Within hybrid DFT (HSE06), Ag4AlF7 (space group C2/m, monoclinic) is found to have a computed smallest direct band-gap energy Eg,dir of 2.52 eV and a computed SOC-corrected band gap of 2.46 eV.
Within hybrid DFT (HSE06), InRbTe (space group Cmcm, orthorhombic) is found to have a computed smallest direct band-gap energy Eg,dir of 0.25 eV, a computed SOC-corrected band gap of 0.18 eV and a computed direct band gap with SOC of 0.22 eV.
BrPoRh (space group C2/m, monoclinic) was studied in hybrid DFT (HSE06), where its computed smallest direct band-gap energy Eg,dir equals 1.42 eV, its computed SOC-corrected band gap equals 1.00 eV and its computed direct band gap with SOC equals 1.27 eV.
MnSe (space group P63mc) was studied in DFT (r2SCAN), where its computed smallest direct band-gap energy Eg,dir equals 2.46 eV. Experiment gives MnSe (P63mc) a band gap of 3.5 eV (nanostructure, optical gap).
MnPaTiO6 (space group C2/c) was studied in hybrid DFT (HSE06), where its computed smallest direct band-gap energy Eg,dir equals 2.57 eV and its computed SOC-corrected band gap equals 2.47 eV.
HgSe2Zn (space group Pna2_1, orthorhombic) was studied in hybrid DFT (HSE06), where its computed smallest direct band-gap energy Eg,dir equals 1.07 eV, its computed SOC-corrected band gap equals 0.95 eV and its computed direct band gap with SOC equals 0.95 eV.
AsSSe (space group P2_1, monoclinic) was studied in hybrid DFT (HSE06), where its computed smallest direct band-gap energy Eg,dir equals 2.23 eV and its computed SOC-corrected band gap equals 1.91 eV.
IKO6Ru (space group P312, trigonal) was studied in hybrid DFT (HSE06), where its computed smallest direct band-gap energy Eg,dir equals 1.95 eV.